DFT results

We ran r2SCAN+rVV10 on Rh2IrS4 (C2/m) and found that its mean atomic volume is 15.9 Å³ per atom. When Pd2CuAg (Fm-3m) is calculated with r²SCAN, the mean atomic volume is 14.8 Å³ per atom. We ran r2SCAN+D4 on Ta9S (Amm2) and found that its mean atomic volume is 17.5 Å³ per atom. We ran r²SCAN on Pt6InGa5 (P-62m) and found that its mean atomic volume is 17.4 Å³ per atom. When lithium orthotitanate (Cmcm) is calculated with HSE, the mean atomic volume is 9.9 Å³ per atom. We ran r²SCAN on Cd4PtO6 (R-3c) and found that its mean atomic volume is 13.3 Å³ per atom. When HgGaGeI (Pmma) is calculated with HSE06+D3, the mean atomic volume is 30.5 Å³ per atom. We ran r²SCAN on FeNi5Rh2 (I4/mmm) and found that its mean atomic volume is 11.7 Å³ per atom. When NaMn3O7 (R-3) is calculated with r²SCAN, the mean atomic volume is 11.9 Å³ per atom. When Zr5Al13Ge2 (I-4) is calculated with r²SCAN, the mean atomic volume is 17.2 Å³ per atom. When Ca10In2O13 (P-1) is calculated with r2SCANh, the mean atomic volume is 13.8 Å³ per atom. We ran r2SCAN+rVV10 on SiB6CP6 (R3m) and found that its mean atomic volume is 11.5 Å³ per atom. When calcium oxyapatite (Ca10O(PO4)6) is calculated with r²SCAN, the mean atomic volume is 12.9 Å³ per atom. We ran r²SCAN on Al2AsP (Pmc21) and found that its mean atomic volume is 21.6 Å³ per atom. We ran r²SCAN on Li2MgZnP2 (I-42d) and found that its mean atomic volume is 16.7 Å³ per atom. We ran r2SCAN+rVV10 on Cu4Ga3AlTe8 (C2) and found that its mean atomic volume is 26.9 Å³ per atom. When Ir15In3Sn4B8 (P-62m) is calculated with r²SCAN, the mean atomic volume is 14.7 Å³ per atom. When Nb4CH3S8 (R3m) is calculated with vdW-DF3-opt2, the mean atomic volume is 18.1 Å³ per atom. We ran r2SCAN+rVV10 on CaSn2N2 (R-3m) and found that its mean atomic volume is 18.3 Å³ per atom. We ran r²SCAN on Pt2SbTe3 (C2/m) and found that its mean atomic volume is 25.3 Å³ per atom. We ran r2SCAN+rVV10 on Ba2SrTeO6 (C2/m) and found that its mean atomic volume is 15.7 Å³ per atom. When Na17Li3H2(CH3)2(CN2)8 (P1) is calculated with r2SCAN+rVV10, the mean atomic volume is 11.7 Å³ per atom. As measured, KAlO2 (Pbca) has a volume of 14.35 Å³/atom (300 K, diffraction). We ran r²SCAN on potassium aluminate (R-3m) and found that its mean atomic volume is 11.1 Å³ per atom. We ran r²SCAN on Zr3Ta6PbSnC7 (P3m1) and found that its mean atomic volume is 14.1 Å³ per atom. We ran r²SCAN on Y3IrIn5 (P-62m) and found that its mean atomic volume is 24.0 Å³ per atom. We ran GGA-PBEsol on Zr9Be8PbSi8Bi (P3m1) and found that its mean atomic volume is 15.7 Å³ per atom. We ran r2SCAN+U on MnFeRhSb2(PO4)6 (R3) and found that its mean atomic volume is 12.6 Å³ per atom. When RbKTi4W10Bi2 (P4mm) (spin-restricted) is calculated with r2SCAN+rVV10, the mean atomic volume is 21.1 Å³ per atom. When Pr2Si2S7 (P-1) is calculated with r²SCAN, the mean atomic volume is 22.7 Å³ per atom. When PbF2 (Fm-3m) is measured, the volume is 18.02 Å³/atom (diffraction). When PbF2 (Fm-3m) is calculated with r²SCAN, the mean atomic volume is 17.3 Å³ per atom. We ran r²SCAN on Ba4Sr5Mn8TiO27 (R-3m) and found that its mean atomic volume is 12.8 Å³ per atom. We ran r2SCAN+rVV10 on Li6Nb5SbF36 (P3) and found that its mean atomic volume is 11.6 Å³ per atom.